Simulation summary

Cl₃Co [No. 162] | rVV10 | mean atomic volume 20.7 A^3/atom
BiLa₃Sb₃Y [No. 71] | MACE-MPA-0 (machine-learned potential) | mean atomic volume 34.4 A^3/atom
Pb₄Se₃Te [No. 12] | r²SCAN | mean atomic volume 31.0 A^3/atom
Bi₂GaHf₃Zr₃ [No. 189] | GGA-PBEsol | mean atomic volume 21.7 A^3/atom
NbNi₂Si₄Zr [No. 99] | SevenNet-l3i5 (machine-learned potential) | mean atomic volume 14.4 A^3/atom
ClI₅K₂Mn [No. 107] | GGA-PBEsol | mean atomic volume 35.1 A^3/atom
CdZn2O3 [Fmmm] | GGA-PBEsol (remark: doubtful: it relaxed to a cell whose proportions differ from the given one's by over 8%) | mean atomic volume 11.0 A^3/atom
Fe₃Ni₂Pd₄ [No. 12] | SevenNet-0 (machine-learned potential) | mean atomic volume 13.3 A^3/atom
SSe₇W₄ [No. 8] | rev-vdW-DF2 | mean atomic volume 20.3 A^3/atom
Fe2Ir [C2/m] | MACE-MPA-0 (machine-learned potential) | mean atomic volume 12.8 A^3/atom
Ba₅Sb₄ [No. 64] | r²SCAN | mean atomic volume 41.6 A^3/atom
NaLiPo2Se2S2 [F222] | PET-MAD-S 1.6 (machine-learned potential) | mean atomic volume 24.7 A^3/atom
Cu2SbPS6 [Cm] | BEEF-vdW | mean atomic volume 24.9 A^3/atom
AgAl₄Ni₃ [No. 229] | GAM | mean atomic volume 13.2 A^3/atom
MgRuCoGe [F-43m] | r²SCAN | mean atomic volume 12.9 A^3/atom
In₂N₄SiZn [No. 121] | SevenNet-0+D3(BJ) (machine-learned potential) | mean atomic volume 13.0 A^3/atom
GeHgMgP₄Pb [No. 82] | MACE-MPA-0 (machine-learned potential) | mean atomic volume 25.1 A^3/atom
HLuOSe [No. 11] | r²SCAN | mean atomic volume 15.9 A^3/atom
CdHgZn3Se5 [Cm] | PET-OMAD-S (machine-learned potential) | mean atomic volume 24.7 A^3/atom
Ag₂In₂S₅Zn [No. 8] | r²SCAN | mean atomic volume 23.4 A^3/atom
Ag2Cu3 [I4/mmm] | r²SCAN | mean atomic volume 13.8 A^3/atom
CSV₂ [No. 166] | SevenNet-l3i5 (machine-learned potential) | mean atomic volume 11.2 A^3/atom
Ni2Ge [P-62m] | SOGGA | mean atomic volume 11.4 A^3/atom
HgSe₂TeZn₂ [No. 156] | Stillinger-Weber (force field) | mean atomic volume 26.2 A^3/atom
BiLuO₃ [No. 62] | r²SCAN | mean atomic volume 14.4 A^3/atom
marcasite P₂Ru | r²SCAN | mean atomic volume 14.6 A^3/atom; vs measured: volume = 14.42 Å³/atom (diffraction)
AgAl₂AuO₄ [No. 187] | SevenNet-l3i5 (machine-learned potential) | mean atomic volume 11.5 A^3/atom
Co₃Ga [No. 139] | PET-OMat-S (machine-learned potential) | mean atomic volume 11.4 A^3/atom
Bi₂O₆Zn [No. 162] | GGA-PBEsol | mean atomic volume 12.8 A^3/atom
Ge₂Mg₂Se₃Te [No. 8] | HSE | mean atomic volume 23.2 A^3/atom
BeHg4Se3TeS [C2] | PET-OMAD-S (machine-learned potential) | mean atomic volume 26.4 A^3/atom
PbCd4Te5 [Imm2] | r²SCAN | mean atomic volume 37.5 A^3/atom